DFT results

L21 HfPd2Al, at 8 GPa by DFT (PBEsol) (remark: without LO-TO splitting) => maximum zone-center phonon frequency (no LO-TO splitting) 264 cm⁻¹
BAl2P2As (I-4m2) by SCAN (remark: without LO-TO splitting) => maximum zone-center phonon frequency (no LO-TO splitting) 650 cm⁻¹
Be (P63/mmc), at 3 GPa by PET-OMAD-S (machine-learned potential) (remark: without LO-TO splitting) => maximum zone-center phonon frequency (no LO-TO splitting) 728 cm⁻¹
zinc-blende aluminum phosphide, +0.75% shear strain between [001] and [110] by DFT (PBEsol) (remark: without LO-TO splitting) => maximum zone-center phonon frequency (no LO-TO splitting) 436 cm⁻¹ [experimental value: unstrained AlP (zincblende, F-43m): zone-centre TO phonon 54.5 meV]
Be1 S2 Zn1 (P3m1) by DFT (PBE) (remark: without LO-TO splitting) => maximum zone-center phonon frequency (no LO-TO splitting) 552 cm⁻¹
cristobalite-type boron arsenate, at 10 GPa by DFT (PBEsol) (remark: without LO-TO splitting) => maximum zone-center phonon frequency (no LO-TO splitting) 966 cm⁻¹
C1 N2 Nb2 Zr1 (I4/mmm) by DFT (PBEsol) (remark: without LO-TO splitting) => maximum zone-center phonon frequency (no LO-TO splitting) 667 cm⁻¹
β′-AuZn by DFT (PBEsol) (remark: without LO-TO splitting) => maximum zone-center phonon frequency (no LO-TO splitting) 144 cm⁻¹
lithium nitrate (LiNO3) (R-3c) by DFT (PBEsol) (remark: without LO-TO splitting) => maximum zone-center phonon frequency (no LO-TO splitting) 1409 cm⁻¹ [experimental value: highest zone-centre phonon 1385 cm⁻¹ (single crystal, polarized Raman spectroscopy)]
rock-salt ScS (Fm-3m), at 7.5 GPa by DFT (LDA) (remark: without LO-TO splitting) => maximum zone-center phonon frequency (no LO-TO splitting) 376 cm⁻¹
Cu1 Mo3 (Pm-3m) by DFT (PBEsol) (remark: without LO-TO splitting) => maximum zone-center phonon frequency (no LO-TO splitting) 257 cm⁻¹
fergusonite lanthanum niobate by PET-OMAD-S (machine-learned potential) (remark: without LO-TO splitting) => maximum zone-center phonon frequency (no LO-TO splitting) 760 cm⁻¹ [experimental value: highest zone-centre phonon 803 cm⁻¹ (at room temperature, by Raman spectroscopy, on a polycrystal)]
rock-salt HfC (Fm-3m), +1.5% uniaxial strain along [001] by DFT (PBEsol) (remark: without LO-TO splitting) => maximum zone-center phonon frequency (no LO-TO splitting) 459 cm⁻¹
CsCl-type YRh by PET-OMAD-S (machine-learned potential) (remark: without LO-TO splitting) => maximum zone-center phonon frequency (no LO-TO splitting) 148 cm⁻¹
Hg1 K4 P2 (R-3m) by DFT (PBEsol) (remark: without LO-TO splitting) => maximum zone-center phonon frequency (no LO-TO splitting) 328 cm⁻¹ [experimental value: highest zone-centre phonon 341 cm⁻¹ (powder, far-infrared absorption)]
rhombohedral barium titanate (R3m), -1.5% uniaxial strain along [0001] by DFT (PBEsol) (remark: without LO-TO splitting) => maximum zone-center phonon frequency (no LO-TO splitting) 497 cm⁻¹ [experimental value: unstrained BaTiO3 (R3m): highest zone-centre phonon 522 cm⁻¹ (single crystal, Raman scattering)]